[DFT-LDA] Pb5Se2I6 in C2/m: computed band gap = 1.50 eV
[CHGNet 0.3.0 (machine-learned potential)] H₄MnO₂Cl₂ in C2/m, uniaxial [001] strain of +3% (remark: not the ground state; doubtful: it relaxed to a cell whose proportions differ from the given one's by over 8%): volume = 14.5 Å³/atom [measured: unstrained H4MnO2Cl2 (C2/m): volume = 13.22 Å³/atom (diffraction)]
[DFT (PBEsol)] LuAuSi in P6̄m2, uniaxial [0001] strain of +2.25%: density of states within about 0.2 eV of the Fermi level = 0.259 states/eV per atom, energy relative to the unstrained cell = 3.237 meV/atom, uniaxial stress, positive in tension = 2.399 GPa
[MS1] PtIn₂SnO₆ in R3: density of states within about 0.2 eV of the Fermi level = 0.354 states/eV per atom
[r²SCAN-L] Cr₃Rh₄ in I4/mmm: formation energy = 0.03 eV/atom
[DFT (PBEsol)] VPd5 in Cmmm, -2.4% biaxial strain in the (100) plane, other dimensions held: computed band gap = 0.00 eV
[PET-OMat-S (machine-learned potential)] Cu2ZrTe3 in Imm2 (remark: without LO-TO splitting): highest zone-center phonon = 219 cm-1
[HSE06 hybrid DFT] BeCu2ZrS4 in C2: energy relative to the I-42m order = -6.860 meV/atom